First-principles data

We ran r2SCAN on orthorhombic Na2RhAs (space group Cmcm) (spin-unpolarized) and found that its V/N is 21.2 A^3/atom.
Experimentally, LiSi (I41/a) has a volume of 15.70 Å³/atom (293 K, diffraction). We ran r2SCAN on tetragonal lithium monosilicide (space group I41/amd) and found that its V/N is 13.9 A^3/atom.
When monoclinic potassium periodate (space group P2/c) is calculated with r2SCAN, the theoretical Eg is 2.23 eV.
We ran PBE on TiNiSi-type LaPtSn (space group Pnma) and found that its incompressibility is 92 GPa.
When tetragonal V5B2Te (space group I4/mcm) is calculated with r2SCAN, the V/N is 12.2 A^3/atom.
We ran r2SCAN+rVV10 on orthorhombic KPd2Br5 (space group Fdd2) and found that its magnetization M is 0.00 μ_B/atom.
When cubic lead dibromide (space group Fm-3m) is calculated with r2SCAN, the magnetization M is 0.00 μ_B/atom.
We ran r2SCAN on Cu3TaTe4 (space group P-43m) and found that its formation energy per atom is -0.33 eV atom⁻¹.
We ran HSEsol on cubic ordered AlAs0.25P0.75 (space group P-43m) and found that its magnetization M is 0.00 μ_B/atom.
When tetragonal BaCo2Se2 (space group I4/mmm) is calculated with r2SCAN, the formation energy per atom is -0.80 eV atom⁻¹.
We ran r2SCAN on SmFe2Co3 (space group P6/mmm) and found that its volumetric mass density is 8.41 g/cc, its ΔE vs. competing phases is 60 meV per atom and its electronic density of states at the Fermi level N(EF) is 0.45 per eV per atom.
When monoclinic Tm4Nb2O11 (space group Cm) is calculated with PBE, the V/N is 12.5 A^3/atom.